First-principles data

| Formula | Space group | Case | Theory | Cell volume per atom [A^3/atom] | observed |
|---|---|---|---|---|---|
| BaSr₂InO | P4/mmm | - | SCAN+rVV10 | 29 | - |
| YAuSe₂ | R-3m | - | WC | 30 | - |
| LiCu₆In | P-6m2 | - | PET-OMAD-S (machine-learned potential) | 13 | - |
| chalcopyrite CdGeP₂ | I-42d | - | SevenNet-l3i5 (machine-learned potential) | 23 | volume = 22.15 Å³/atom (diffraction) |
| ZrGeO₄ | Cmmm | at p = 2 GPa | LDA | 11 | ZrGeO4 (I41/a) at ambient pressure: volume = 10.41 Å³/atom (diffraction) |
| CdZnIn4O8 | R3m | -0.8% biaxial strain in the (0001) plane | AM05 | 13 | - |
| Y₂Rh₃Si | R-3m | - | PBEsol | 17 | - |
| GaAl₄N₂As₃ | R3m | - | r2SCAN+SOC | 17 | - |
| GaBP₂ | P3m1 | -3% (0001) biaxial strain | HSE06 | 15 | - |
| WReTeSe3 | Pmn21 | - | r2SCAN+rVV10 | 22 | - |
| ZrHfNiSi₃ | Amm2 | - | PBEsol | 16 | - |
| Nb₂VMn₃ | P4/mmm | - | SOGGA | 13 | - |